Calculated properties

Li2AgAsS4 in I-42m, #121 / r2SCAN meta-GGA (remark: without LO-TO splitting) / highest zone-center phonon 397 cm⁻¹
Ni7Cu in Fm-3m, on the lattice of Ni7Ag / HSE06 hybrid DFT (remark: without LO-TO splitting) / highest zone-center phonon 249 cm⁻¹
Ti3TaMoAl in I4/mmm, #139 / PET-MAD-S 1.6 (machine-learned potential) (remark: without LO-TO splitting) / highest zone-center phonon 320 cm⁻¹
TiNiCuAl in F-43m, #216, (001)-plane biaxial strain: -0.5% / MACE-MPA-0 (machine-learned potential) (remark: without LO-TO splitting) / highest zone-center phonon 287 cm⁻¹
TaAu5 in C2/m, #12 / DFT (PBEsol) (remark: without LO-TO splitting) / highest zone-center phonon 162 cm⁻¹
PtPdAgIn in Pmmm, #47 / r2SCAN meta-GGA (remark: without LO-TO splitting) / highest zone-center phonon 186 cm⁻¹
ordered NiSn1.25Ge0.75 in P-43m, #215, uniaxial [001] strain of +2.4% / r2SCAN meta-GGA (remark: without LO-TO splitting) / highest zone-center phonon 216 cm⁻¹
CdHgZn2Te4 in P-4m2, #115 / PBEsol+D3 (remark: without LO-TO splitting) / highest zone-center phonon 209 cm⁻¹
L10 AuCu in P4/mmm, #123, uniaxial [110] strain of +2% / HSEsol (remark: doubtful: it relaxed to a cell whose proportions differ from the given one's by over 8%; without LO-TO splitting) / highest zone-center phonon 199 cm⁻¹
TiSnS4 in P3m1, #156, -3% equibiaxial strain in (0001), other strain components zero / rVV10 (remark: without LO-TO splitting) / highest zone-center phonon 373 cm⁻¹
ScPdCoIn in F-43m, #216 / r2SCAN meta-GGA (remark: without LO-TO splitting) / highest zone-center phonon 236 cm⁻¹
Sr2SnO4 in Cmce, #64 / HSE06 hybrid DFT (remark: without LO-TO splitting) / highest zone-center phonon 768 cm⁻¹
Au4InSn3 in Pmm2, #25 / HSE06 hybrid DFT (remark: without LO-TO splitting) / highest zone-center phonon 172 cm⁻¹
TiRhCuGa in F-43m, #216 / MACE-MPA-0 (machine-learned potential) (remark: without LO-TO splitting) / highest zone-center phonon 207 cm⁻¹
SC16 GaAs, +3% strain along the [001] axis, no transverse cell relaxation / DFT (PBEsol) (remark: without LO-TO splitting) / highest zone-center phonon 239 cm⁻¹; vs expt.: unstrained GaAs (F-43m): highest zone-centre phonon = 267.5 cm⁻¹ (zone-centre TO phonon)
GaAl3BP5 in R3m, #160 / r2SCAN meta-GGA (remark: without LO-TO splitting) / highest zone-center phonon 725 cm⁻¹